Calculations on Ba3(O2)7 (space group C2/m, #12) with r2SCAN+rVV10 yield a magnetic moment of 0.47 Bohr magnetons per atom.

With HSE, we obtain for KBaSrLaTi4O12 (space group Amm2, #38) a formation energy per atom of -3.21 eV/atom.

With HSE, we obtain for rutile titania (space group P42/mnm, #136) a calculated VBM–CBM gap of 3.44 eV. As measured, it has a band gap of 3.02 eV (rutile, direct).

Calculations on WMo2C2O2 (space group R-3m, #166) with r²SCAN yield a magnetic moment of 0.00 Bohr magnetons per atom.

With r²SCAN, we obtain for In31MoO32 (space group P4mm, #99) a shear modulus G of 27 GPa and a modulus of elasticity in tension of 74 GPa.

Calculations on the (211) surface of Hf4MoGe3 (space group I4/mcm, #140) with r²SCAN yield a work function φ of 3.49 eV.

Calculations on Mg2Ta2Mo3N8 (space group Cmcm, #63) with an optimally tuned hybrid (PBE-based) yield an optimally tuned αSR of 5.4 % and a WF spread Ω for the orbital used to tune the hybrid of 3.63 Å².

With r2SCAN+U, we obtain for the (100) surface of MnSnSi2O6 (space group C2/c, #15) an E_surf of 0.37 J/m2.

Calculations on K2SbOF5 (space group P4nc, #104) with r2SCAN+rVV10 yield a magnetic moment of 0.00 Bohr magnetons per atom.

Calculations on the (101) surface of ThTeS (space group Pnma, #62) with r²SCAN yield an E_surf of 0.55 J/m2.

Calculations on HgBe3Se4 (space group I-42m) with DD-r2SCANH with spin-orbit coupling yield a calculated VBM–CBM gap of 3.05 eV.

With HSE, we obtain for Ga2TaSbO8 (space group Imm2, #44) a minimum vertical separation between the two lowest conduction bands near the CBM (HSE06, up to 5 eV) of 0.50 eV.

Calculations on Mg2BN2Cl (space group P-6m2) with r2SCAN+rVV10 yield an atomic volume of 14.8 Å3/atom. Measurements on Mg2BN2Cl (Pbca) find a volume of 14.26 Å³/atom (diffraction).

Calculations on TlPaO3 (space group Pm-3m) with r2SCAN+rVV10 yield a bulk modulus B of 151 GPa.

Calculations on Cd3ZnTe4 (space group P-43m, #215) with r2SCAN+rVV10 yield a crystal density of 5.77 g/cc, an energy above the lowest-energy combination of other phases of 8 meV/atom and a cohesive energy of 2.47 eV/atom.

Calculations on NaGaSe2 (space group I-4m2, #119) with r2SCAN+rVV10 yield a magnetic moment of 0.00 Bohr magnetons per atom.